- L12 Rh$_{3}$Zr, (111) in-plane biaxial strain of +2.4%: hybrid DFT (HSE06) mean atomic volume 15.5 Å³ per atom [observed: unstrained Rh3Zr (Pm-3m): volume = 15.06 Å³/atom (diffraction)]
- hexagonal Mo$_{6}$As$_{5}$P (space group P$\bar{6}$2m): rev-vdW-DF2 mean atomic volume 15.9 Å³ per atom
- monoclinic Nb$_{3}$SeS$_{8}$ (space group C2/m): r²SCAN+D3(BJ) mean atomic volume 19.9 Å³ per atom
- orthorhombic Al$_{2}$Ag$_{3}$La (space group Cmmm): DFT (r2SCAN) mean atomic volume 20.2 Å³ per atom [observed: Al2Ag3La (P6/mmm): volume = 20.21 Å³/atom (diffraction)]
- tetragonal Cu$_{4}$Hg (space group I4/m), +1% [110] uniaxial strain: PET-OMat-S (machine-learned potential) mean atomic volume 13.8 Å³ per atom
- cubic AgNiHf$_{2}$ (space group Fm$\bar{3}$m): DFT (r2SCAN) mean atomic volume 17.7 Å³ per atom
- Ruddlesden–Popper Ti$_{2}$Sr$_{3}$O$_{7}$ (space group I4/mmm): SevenNet-0+D3(BJ) (machine-learned potential) mean atomic volume 13.0 Å³ per atom [observed: volume = 12.92 Å³/atom (diffraction)]
- cubic BeSiB (space group F$\bar{4}$3m): hybrid DFT (HSE06) mean atomic volume 9.7 Å³ per atom
- tetragonal Ga$_{4}$PAs$_{2}$Sb (space group P$\bar{4}$m2): GFN1-xTB (tight binding) mean atomic volume 24.8 Å³ per atom
- tetragonal TlKH$_{2}$I$_{4}$ (space group I422): r²SCAN+SOC mean atomic volume 34.2 Å³ per atom
- monoclinic La$_{3}$Na$_{3}$S$_{3}$Te$_{2}$Se (space group Cm): HISS mean atomic volume 29.0 Å³ per atom
- KHBr2 (space group R-3m), -2.4% uniaxial strain along [1-100]: TPSSh mean atomic volume 38.3 Å³ per atom
- orthorhombic In$_{2}$RuFeSc$_{2}$ (space group Amm2): optB86b-vdW mean atomic volume 17.6 Å³ per atom
- Y2Ru2Zn (space group Immm): DFT (PBEsol) mean atomic volume 19.3 Å³ per atom
- orthorhombic W$_{2}$ZrTiN$_{4}$ (space group Amm2): AM05 mean atomic volume 10.3 Å³ per atom
- orthorhombic Sn$_{3}$Cr$_{2}$Ge (space group Amm2): DFT (PBEsol) (remark: doubtful: it relaxed to a cell whose proportions differ from the given one's by over 8%) mean atomic volume 17.1 Å³ per atom
- YPtSn (space group P63mc): SCAN+rVV10 mean atomic volume 21.6 Å³ per atom
- vacancy-ordered double perovskite PdRb$_{2}$Br$_{6}$: DFT (r2SCAN) mean atomic volume 32.0 Å³ per atom [observed: volume = 27.94 Å³/atom (diffraction)]
- AlBN2 (space group R3m), at 3 GPa: DFT (LDA) mean atomic volume 7.9 Å³ per atom
- CdBe4Te5 (space group I-4m2): PET-MAD-S 1.6 (machine-learned potential) mean atomic volume 24.9 Å³ per atom
- tetragonal K$_{4}$RbCsTe$_{2}$H$_{2}$ (space group I4/mmm), -3% [110] uniaxial strain: PET-MAD-S 1.6 (machine-learned potential) mean atomic volume 32.4 Å³ per atom
- orthorhombic AlGaS$_{2}$ (space group Pnma): PET-OMat-S (machine-learned potential) mean atomic volume 22.3 Å³ per atom
- cubic Mg$_{2}$Ca$_{6}$C (space group Fm$\bar{3}$m): DFT (PBEsol) mean atomic volume 31.2 Å³ per atom
- Hf2AlC (space group R3m): DFT (PBEsol) mean atomic volume 16.3 Å³ per atom
- monoclinic PbZr$_{2}$GeS$_{6}$Se$_{2}$ (space group Cm), (100) in-plane biaxial strain of -0.5%: r²SCAN+D3(BJ) mean atomic volume 23.6 Å³ per atom
- TiCuAl3 (space group I4mm): DFT (r2SCAN) mean atomic volume 14.8 Å³ per atom
- hcp Ir, (11$\bar{2}$0) in-plane biaxial strain of +3.6%: optB88-vdW mean atomic volume 15.5 Å³ per atom [observed: unstrained Ir (Fm-3m): volume = 14.15 Å³/atom (diffraction)]
- tetragonal PdNiCo$_{4}$Y$_{6}$ (space group I4/mmm), +2.4% [100] uniaxial strain: DFT (r2SCAN) mean atomic volume 20.0 Å³ per atom
- rhombohedral AlB$_{3}$N$_{3}$P (space group R3m): GFN1-xTB (tight binding) mean atomic volume 8.8 Å³ per atom
- rhombohedral PbSn$_{3}$S$_{8}$ (space group R$\bar{3}$): DFT (PBEsol) mean atomic volume 25.7 Å³ per atom
- monoclinic CdBaH$_{2}$O$_{2}$At$_{2}$ (space group Cm): DFT (r2SCAN) mean atomic volume 25.5 Å³ per atom
- ZnTiN2 (space group P3m1): PET-OMat-S+D3(BJ) (machine-learned potential) mean atomic volume 10.6 Å³ per atom